First-principles data

Electrons in Ba3In2(PO4)4 in P21/c was studied in HSE06 with spin–orbit coupling, where its thermoelectric power at 900 K and a carrier density of 1e+18 cm⁻³ equals -550 μV/K, its thermoelectric power at 900 K and a carrier density of 1e+19 cm⁻³ equals -353 μV/K and its thermoelectric power at 900 K and a carrier density of 1e+20 cm⁻³ equals -170 μV/K.
Within r²SCAN, orthorhombic Y3NS3 in Pnma (evaluated at temperature T = 600 K) is found to have a single-grain lattice thermal conductivity κl (a axis, 100 nm grain) of 1.0 W/m·K, a b-axis lattice thermal conductivity of a single 100 nm grain of 2.5 W/m·K and a lattice contribution to the thermal conductivity along c within one grain of size 100 nm of 0.90 W/m·K.
Within r²SCAN+rVV10, rhombohedral CdAlSbSe in R3m (evaluated at temperature T = 600 K) is found to have a κ_lat of 3.7 W/m·K, an isotopically pure κph of 3.7 W/m·K, a phonon thermal conductivity κph in grains of size 100 nm of 2.4 W/m·K, a thermal diffusivity of the lattice of 2.6 mm²/s, a volumetric specific heat at constant volume of 1.42 MJ/(m³ K) and a heat-capacity-weighted anharmonic linewidth-to-frequency ratio in percent of 2.7.
Sr2ZnWO6 in P21/c (at 300 K) was studied in r²SCAN, where its single-grain lattice thermal conductivity κl (a axis, 100 nm grain) equals 2.3 W/m·K, its b-axis lattice thermal conductivity of a single 100 nm grain equals 2.3 W/m·K and its lattice contribution to the thermal conductivity along c within one grain of size 100 nm equals 2.3 W/m·K.
La3FeInS7 in P63 was studied in r²SCAN and HSE06, where its ion-clamped dielectric constant equals 6.29, its lattice contribution to the static dielectric constant equals 11.3, its refractive index equals 2.51, its double refraction equals 0.028, its below-bandgap Fresnel reflectance equals 0.185 and its electronic polarizability equals 43.3 Å³ per formula unit.
Within r²SCAN+rVV10, monoclinic PtSeS in C2/m is found to have a per-axis rms displacement of Pt atoms from equilibrium at 0 K of 0.029 Å, a per-axis rms displacement of Se atoms from equilibrium at 0 K of 0.038 Å and a per-axis rms displacement of S atoms from equilibrium at 0 K of 0.046 Å.
A15 Mo3Ga was studied in r²SCAN, where its average on-site force constant of Mo equals 236 N/m and its average on-site force constant of Ga equals 172 N/m.
hexagonal PrCuPb in P63/mmc was studied in r²SCAN with spin–orbit coupling (remark: The undoped crystal's own electrons and holes change the coefficient by 10 μV/K or more up to 10²¹ per cm³ at 300 K, up to 10²¹ at 600 K and up to 10²¹ at 900 K, and the second set's often at heavier doping and lower temperature too. Those values, of which some even have their sign reversed, hang on the overlap, and on giving electrons and holes the same relaxation time. r2SCAN can close a real gap. In the DFT code and without spin-orbit coupling, HSE06 gives these bands no gap), where its a-axis electrical conductivity per relaxation time σ/τ of the undoped material at 300 K equals 150 ×10¹⁸ per Ω m s, its a-axis electrical conductivity per relaxation time σ/τ of the undoped material at 600 K equals 150 ×10¹⁸ per Ω m s, its a-axis electrical conductivity per relaxation time σ/τ of the undoped material at 900 K equals 150 ×10¹⁸ per Ω m s, its intrinsic c-axis conductivity normalised by the relaxation time τ at 300 K equals 58 ×10¹⁸ per Ω m s, its intrinsic c-axis conductivity normalised by the relaxation time τ at 600 K equals 60 ×10¹⁸ per Ω m s and its intrinsic c-axis conductivity normalised by the relaxation time τ at 900 K equals 66 ×10¹⁸ per Ω m s.
triclinic Sc2Te5O13 in P-1 was studied in r²SCAN+rVV10, where its per-axis rms displacement of Sc atoms from equilibrium at 0 K equals 0.043 Å, its per-axis rms displacement of Te atoms from equilibrium at 0 K equals 0.034 Å and its per-axis rms displacement of O atoms from equilibrium at 0 K equals 0.060 Å.
Within r²SCAN, alpha2-Ti3Al is found to have a pressure coefficient dω/dp of the highest optical phonon of 4.4 cm-1/GPa, a Gruneisen parameter of the highest phonon mode of 1.68, a lowest mode Grüneisen constant from 50 cm-1 upwards of 0.6 and a bulk modulus B of 121 GPa. In the lab, Ti3Al (P63/mmc) shows a bulk modulus of 113 GPa.
Within r²SCAN, SD-Li2PO2N is found to have a maximum polar-mode LO frequency ωLO of 1188 cm-1.
Within PBEsol with spin–orbit coupling, cubic HfRhIrZn in F-43m is found to have an electrical resistivity at 300 K of 12.0 μΩ·cm.